| formula | symmetry | system | theory | remark | result | measured |
|---|---|---|---|---|---|---|
| willemite-II Si₃N₄ | No. 220 | C dopant on a N site, 1 in 16 | PBEsol+D3(BJ) | - | largest atomic spin magnetic moment 0.492 Bohr magnetons | - |
| hexagonal LiHg₃ | No. 194 | Ag dopant on a Li site, 1 in 6 | DFT-PBEsol | - | DOS within ~0.4 eV of E_F 0.251 states/eV per atom | - |
| trigonal Ge₅Si | No. 156 | In dopant on a Si site, 1 in 4 | DFT-r2SCAN | doubtful: it includes the strain energy of another functional's geometry | energy of substitution 0.63 eV | - |
| rhombohedral BiSbSe₃ | No. 160 | 2D sheet, 3 layers | DFT (LDA) | doubtful | E_vac − E_CBM 5.37 eV | - |
| AlBN2 | P-4m2 | neutral B vacancy, 64-atom cell, from the pure elements | WC | doubtful: it includes the strain energy of another functional's geometry | E_f 7.36 eV | - |
| tetragonal TiCoNiAl | No. 99 | - | MACE-MPA-0 (machine-learned potential) | - | elastic stiffness constant C44 91.16 GPa; Hill-averaged Poisson ratio 0.330 | - |
| monoclinic InGaSb₂ | No. 8 | (0 1 0) surface plane, 5.7 Å film | PBE+D4 | doubtful | DOS within ~0.2 eV of E_F 0.383 states/eV per atom | - |
| monoclinic Cr₃Se₄ | - | (0 0 1) surface plane, 5.7 Å film | MACE-MPA-0 (machine-learned potential) | - | specific surface energy 0.64 J/m2 | - |
| orthorhombic Ba₂ZrTiO₆ | No. 25 | neutral Ti vacancy, 40-atom cell | DFT-HSE06 | - | calculated max. energy gap near E_F 2.389 eV; calculated energy gap between occupied and unoccupied states 0.183 eV; total spin magnetic moment of the cell 4 Bohr magnetons; largest atomic spin magnetic moment 0.758 Bohr magnetons | undoped Ba2ZrTiO6 (alloy, Pm-3m): band gap 3.3 eV (diffuse reflectance) |
| WMo2 | - | (110) film, about 9 Å thick, with Nb for the outermost Mo | DFT-PBEsol | - | mean nearest-neighbor separation 2.673 angstrom; thickness excluding van der Waals radii 6.742 angstrom; shortest interatomic distance between a substituted site and the remainder of the film 2.711 angstrom | - |
| rhombohedral NaLi₃Sb₂Nb₂O₁₂ | No. 146 | - | PBE+rVV10L | doubtful: it includes the strain energy of another functional's geometry | formation energy -2.16 eV/atom | - |
| TaRu | R-3m | (11-20) surface, 5.8 Å film | DFT (LDA) | - | DOS within ~0.2 eV of E_F 1.216 states/eV per atom | - |
| Bi4S3Te3 | Cm | (010) surface, 6.3 Å film | DFT-r2SCAN | doubtful: the cell's symmetry or starting geometry may have kept it from a lower structure | E_vac − E_CBM 4.27 eV | - |
| PtAu5 | C2/m | - | PET-OMat-S (machine-learned potential) | - | V/N 17.5 Å3/atom | - |
| orthorhombic Si₂N₂O | No. 36 | B dopant on a Si site, 1 in 12 | DFT-PBE | doubtful | total spin magnetic moment of the cell 0.997 Bohr magnetons | - |
| monoclinic LiSn | No. 10 | (1 1 0) surface plane, 5.4 Å film | DFT-PBE | - | calculated bandgap energy 0.00 eV | bulk LiSn (P2/m): band gap 0 eV (metallic, no gap) |
| hexagonal NbSnS₂ | No. 194 | In dopant on a Sn site, 1 in 8 | SevenNet-l3i5 (machine-learned potential) | - | energy of substitution -0.11 eV | - |
| ZB InP | - | - | GFN1-xTB (tight binding) | - | V/N 26.7 Å3/atom | volume 25.41 Å³/atom (diffraction) |
| hexagonal Li₃P | No. 194 | (112̄0) surface plane, 10.6 Å film | HSE06@PBE | - | E_vac − E_CBM 3.01 eV | - |
| tetragonal TiGeSb | No. 129 | neutral Sb vacancy, 24-atom cell | DFT-PBEsol | - | DOS within ~0.4 eV of E_F 0.595 states/eV per atom | - |
| Al5P4As | R3m | Ge substituting for P (site 1 of 4), 1 in 12 | MACE-MPA-0 (machine-learned potential) | - | energy of substitution 1.87 eV | - |
| Hf2CN | R-3m | (11-20) surface, 4.8 Å film | DFT-PBEsol | - | specific surface energy 3.69 J/m2 | - |
| orthorhombic AuAlSe₂ | No. 31 | - | PBE+D3(BJ) | - | V/N 23.3 Å3/atom | - |
| rhombohedral YAlO₃ | No. 155 | neutral native Y interstitial, 40-atom cell, from the pure elements | DFT (LDA) | doubtful: it includes the strain energy of another functional's geometry | E_f 2.25 eV | - |